Computed values

Task: estimate the HSE06 result for palmierite-type Sr₃V₂O₈ (uniaxially strained by +2.4% along [0001]).
Answer: computed band gap Eg 5.21 eV
In experiments on unstrained Sr3V2O8 (R-3m), the band gap is 3.45 eV (powder, 295 K, UV-visible diffuse reflectance).